Q: What does RPBE+D3 give for tetragonal ordered CdS0.5Se0.5 (space group P-4m2)?
A: The calculated direct gap Eg,dir is 0.923 eV.

Task: estimate the HSE03 result for orthorhombic LiMnSnO4 (space group Pmc21) (spins alternating (001) planes).
Answer: net magnetization 0.00 μ_B/atom

Task: estimate the SevenNet-l3i5 (machine-learned potential) result for 8H-ZnS (space group P63mc) (+2% biaxial strain in the (0001) plane).
Answer: E_strained − E_unstrained 6.795 meV/atom and direction-averaged in-plane stress σip (positive for tension) 2.606 GPa

Q: What does PET-MAD-S 1.6 (machine-learned potential) give for hexagonal Cs3IBr2 (space group P-6m2)?
A: The lowest optical phonon frequency at Γ (imaginary shown as negative) is 31.71 cm-1.

Task: estimate the DFT-PBEsol result for Sr2GeTiO6 (space group P-3m1).
Answer: density 5.046 g/cm3, ⟨dNN⟩ 2.075 Å, unit-cell parameter a 5.510 Å, lattice constant c 4.903 Å and average of the 6 shortest interatomic distances from the Ti site 1.969 Å

Task: estimate the DFT-PBE result for tetragonal Sr2TiN2F2 (space group I4/mmm) (remark: doubtful: the gap is so narrow that the bands may be inverted).
Answer: orientationally averaged effective hole mass (harmonic average) 0.880 m_0

Q: What does DFT-r2SCAN give for monoclinic ordered Hf0.25Ti0.75Si (space group Pm) (+2% biaxial strain in the (001) plane, other dimensions held)?
A: The density of states within about 0.2 eV of the Fermi energy is 0.272 states/eV per atom.

Task: estimate the MACE-MPA-0 (machine-learned potential) result for LaLuO3 (space group P63/mmc).
Answer: K0 125 GPa

Task: estimate the DFT-PBEsol result for cubic perovskite AgNbO3.
Answer: density 6.740 g/cm3, ⟨dNN⟩ 2.135 Å, unit-cell parameter a 3.943 Å and smallest separation between any silver atom and another atom 2.788 Å
Measurements on it find a = 3.96 Å (cubic Pm-3m, 903 K). Measurements on AgNbO3 (phase not stated) find a density of 6.8 g/cm³ (theoretical (X-ray) density).

Q: What does DFT-PBEsol give for L11 PtCu (space group R-3m) (+1% biaxial strain in the (0001) plane)?
A: The density of states within about 0.2 eV of the Fermi energy is 0.469 states/eV per atom and the Fermi-surface average of vF is 6.786 10⁵ m/s.

Task: estimate the DFT-PBE result for trigonal GaAlAsSb (space group P3m1).
Answer: unit-cell parameter a 4.232 Å, lattice constant c 6.967 Å, density 4.509 g/cm3, ⟨dNN⟩ 2.549 Å, shortest center-to-vertex distance in the As coordination polyhedron 2.496 Å and maximum first-shell As–neighbour separation r_max 2.566 Å

Task: estimate the MEAM (force field) result for FeCoNi2 (space group Cm).
Answer: mean atomic volume 11.3 Å^3/atom

Q: What does GW (G0W0@PBE) give for half-Heusler ScNiBi (-1.6% biaxial strain in the (001) plane)?
A: The calculated E_gap is 0.45 eV.

Task: estimate the PBE+D3(BJ) result for monoclinic NiIrCl6 (space group C2).
Answer: mean atomic volume 21.6 Å^3/atom

Task: estimate the DFT-PBE result for GaP (-1% biaxial strain in the (001) plane).
Answer: mean atomic volume 20.6 Å^3/atom
Experiment gives unstrained GaP (F-43m) a volume of 20.24 Å³/atom (diffraction).

Task: estimate the PBE+D3(BJ) result for trigonal GaAlPSb (space group P3m1) (+2% biaxial strain in the (0001) plane).
Answer: mean atomic volume 25.3 Å^3/atom